Calculated properties

DD-PBE0 gives trigonal Sr2MgH6 (P-3m1) (uniaxial [11-20] strain of +2%, laterally clamped) a calculated band gap of 4.02 eV.
r²SCAN+SOC predicts that UCoGa5 (P4/mmm) has a volume of 16.7 Å³/atom. As measured, it has a volume of 17.24 Å³/atom (diffraction).
PBEsol predicts that Pt3Au2Ga2 (R-3m) (remark: without LO-TO splitting) has a highest zone-center phonon frequency of 218 cm-1.
r²SCAN+rVV10 gives tetragonal PtCo2Ni9 (P4/mmm) (under 4 GPa) a density of states within about 0.4 eV of the Fermi level of 1.084 states/eV per atom, a spin polarisation near the Fermi level of -71.96 % and a largest spin moment on one atom of 2.022 μB.